First-principles data

According to HSE06, Ag substituting for Mg in Mg4IrCu (I422) (1 in 32) has a DOS within ~0.4 eV of EF of 0.204 states/eV per atom.
At the r2SCAN+SOC level, the (110) intermetallic CaMgAuIn surface (C2/m, monoclinic) (12.4 Å film) shows an electron work function of 3.92 eV.
According to LDA, a neutral S-on-Se antisite in Pb4S3Se (Pmmm) (32-atom cell, from the pure elements) (remark: doubtful: it includes the strain energy of another functional's geometry) has a formation enthalpy of -0.13 eV.
At the LDA level, Ruddlesden-Popper Rb₃Cd₂Cl₇ shows an average electron effective mass of 0.41 mₑ.
At the PBEsol level, a neutral Hf-on-Ir antisite in HfIr3B4 (P63/m) (32-atom cell, from the pure elements) shows a formation enthalpy of 0.47 eV.
At the PBEsol level, Te substituting for Sb in Cu3SbS4 (Pmn21) (1 in 4) shows a DOS within ~0.4 eV of EF of 0.349 states/eV per atom.
According to HSE06, the (100) intermetallic InAl₈ surface (I4/mmm, tetragonal) (13.2 Å film) has an electron work function of 4.16 eV.
According to r²SCAN, intermetallic FeIr₂ (C2/m, monoclinic) (remark: not the ground state; doubtful) has a volume per atom of 13.7 Å³/atom.
As measured, undoped I (phase not stated) has a band gap of 1.3 eV (approximate). According to HSE06+D3(BJ), a neutral I vacancy (site 1 of 2) in I (P2/c) (32-atom cell) (remark: doubtful: a missing or small moment may come from starting with too little spin, or none) has a calculated largest Eg near the Fermi energy of 1.331 eV and a calculated electronic gap between occupied and empty levels of 0.000 eV.
At the HSE06 level, a (100)-oriented surface of hafnium palladium germanide (Hf₂PdGe₂) (P4/mbm, tetragonal) (13.1 Å film) shows a DOS within ~0.2 eV of EF of 0.380 states/eV per atom.
According to HSE06, niobium substituting for hafnium (NbHf) (site 1 of 2) in lead hafnium titanium oxide (Pb₃Hf₂TiO₉) (P3m1, trigonal) (1 in 4) has a calculated largest Eg near the Fermi energy of 3.290 eV, a calculated electronic gap between occupied and empty levels of 0.000 eV, a total spin magnetic moment of the cell of 1 μ_B and a largest on-site spin moment of 0.434 μ_B.
At the r2SCAN+D3(BJ)-ATM level, the (11-20) Al3 As1 Ga1 N3 surface (P3m1, trigonal) (6.5 Å film) shows a surface energy γ of 0.88 J m⁻².
At the rVV10 level, tellurium substituting for arsenic (TeAs) (next to 3 Al and 1 In) in Al3 As2 In5 Sb6 (Pm, monoclinic) (1 in 4) (remark: doubtful: it includes the strain energy of another functional's geometry) shows a substitution energy of 0.19 eV.
At the GAM level, gold substituting for silver (AuAg) (site 1 of 3) in intermetallic Ag₅In₃ (Cmmm, orthorhombic) (1 in 20) shows a DOS within ~0.4 eV of EF of 0.325 states/eV per atom.
According to PBEsol, intermetallic Zr₃RuLi₂ (P4/mmm, tetragonal) has a volume per atom of 17.7 Å³/atom.
According to SevenNet-0 (machine-learned potential), silicon substituting for nitrogen (SiN) in lithium gold nitride (Li₇AuN₂) (Cmmm, orthorhombic) (1 in 12) has a substitution energy of 1.17 eV.
As measured, TaB2 (P6/mmm) has a volume of 8.90 Å³/atom (diffraction). According to MACE-MPA-0 (machine-learned potential), hexagonal TaB₂ has a volume per atom of 9.2 Å³/atom.
According to LDA, gallium substituting for cadmium (GaCd) in stannite-type Cu₂CdSnTe₄ (1 in 4) (remark: doubtful: it includes the strain energy of another functional's geometry) has a substitution energy of 0.17 eV.
According to r2SCAN+rVV10, palladium substituting for zinc (PdZn) in kesterite Cu₂ZnGeS₄ (I-4, tetragonal) (1 in 5) has a substitution energy of 2.06 eV.
According to r²SCAN, LaCuHf2N4 (Cmcm) has a mh* (harmonic average over directions) of 0.610 mₑ, a polycrystalline shear modulus in the Voigt-Reuss-Hill approximation of 119.8 GPa, an E_Hill of 300.7 GPa, a Poisson's ratio (Voigt–Reuss–Hill average) of 0.255, a longitudinal sound speed in the polycrystalline material of 6.011 km/s and a transverse wave speed cT in a polycrystalline solid of 3.447 km/s.
According to MGGAC, LuCu2O4 (I41/a) has a net spin moment of 0.14 μB per atom.
At the BEEF-vdW level, aluminum substituting for germanium (AlGe) (next to 4 Ge and 4 Hf) in hafnium silver germanide (HfAgGe₂) (P4/nmm, tetragonal) (1 in 16) shows a DOS within ~0.4 eV of EF of 0.414 states/eV per atom.
At the LDA level, a (110)-oriented surface of palladium telluride (Pd₃Te₂) (Cmcm, orthorhombic) (14.8 Å film) (remark: doubtful: it includes the strain energy of another functional's geometry) shows a surface energy γ of 1.03 J m⁻².
According to HSE06, lead substituting for boron (PbB) (4-fold site) in magnesium boride (MgB₄) (Pnma, orthorhombic) (1 in 32) has a calculated largest Eg near the Fermi energy of 0.206 eV and a calculated electronic gap between occupied and empty levels of 0.000 eV.
According to HISS, a sheet of CaOCl (C2/m) (2 layers) has a calculated lowest direct bandgap of 6.502 eV and a mh* (harmonic average over directions) of 1.617 mₑ.
According to MACE-MPA-0 (machine-learned potential), intermetallic ScZr₈ (I4/mmm, tetragonal) has a K0 of 78 GPa.
According to r2SCAN+D3(BJ)+SOC, mercury substituting for zinc (HgZn) (site 2 of 2) in monoclinic ZnP₂ (1 in 16) (remark: doubtful: the cell isn't fully relaxed) has a substitution energy of 0.87 eV.
At the r²SCAN level, neutral oxygen in an interstitial position (Oᵢ) in As3 Sc4 Se1 (Pm-3m, cubic) (32-atom cell) shows a maximum displacement of a host atom from its unrelaxed position of 0.346 Å.
According to PBEsol, Bi2 O2 S3 Sr2 (C2/m, monoclinic) has a volume per atom of 22.2 Å³/atom.
Experimentally, undoped CdSnO3 (ilmenite, R-3) has a band gap of 3.07 eV. According to MS1, Si substituting for Sn in ilmenite CdSnO3 (R-3) (1 in 8) has a calculated largest Eg near the Fermi energy of 1.564 eV and a calculated electronic gap between occupied and empty levels of 1.564 eV.
According to PBEsol, Ba1 O9 Pb1 Sr2 Zr2 (P3m1, trigonal) has an average electron effective mass of 0.71 mₑ.
According to HISS, barium tantalum arsenide (Ba₂TaAs₃) (Cmcm, orthorhombic) has a DOS within ~0.4 eV of EF of 0.203 states/eV per atom.